First-principles data

double perovskite NbAlSr2O6, +3% [111] uniaxial strain; r²SCAN; total (electronic + ionic) dielectric constant: 29.0; vs lab value: unstrained NbAlSr2O6 (Fm-3m): static permittivity 18.7 (polycrystal, 90 K, capacitance bridge)
Sn2Ge4SiC in Fmm2, No. 42, ε = +2.4% along [001], all other strain components zero; r²SCAN; ⟨d_NN⟩: 2.277 Å; shortest C–X distance (X in the first shell): 2.078 Å; longest center-to-vertex distance in the C coordination polyhedron: 2.250 Å
AlGaSc3N5 in I4mm, No. 107, lattice fixed to that of Sc3InAlN5; RS-DDH; calculated direct band gap: 1.357 eV
Al4P2AsSb in Pmm2, No. 25, pressurized to 2 GPa; r²SCAN (remark: without LO-TO splitting); ω_max(Γ): 418 cm⁻¹